Compound  Space group  Case  Method  Remark  Result  measured
bismuth selenide Bi$_{3}$Se$_{4}$  No. 166  -  PBE+D4  doubtful: it includes the strain energy of another functional's geometry  ΔE$_{f}$ -0.33 eV atom⁻¹  formation enthalpy -204.5 kJ/mol (powder, 298 K, EMF of concentration cells)
W$_{4}$S$_{5}$Se$_{3}$  No. 8  neutral tungsten vacancy (site 1 of 4), 24-atom supercell  r2SCAN  -  calculated ε(lowest unoccupied) − ε(highest occupied) 0.053 eV  -
2H-TaS$_{2}$  -  ultrathin sheet, N = 2 layers  PBE  -  work function 6.01 eV  TaS2 (P63/mmc): work function 5.6 eV
intermetallic IrCo$_{3}$Ni$_{2}$(10$\bar{1}$0) surface  No. 164  6.6 Å thick film  PBEsol  -  work function 4.88 eV  -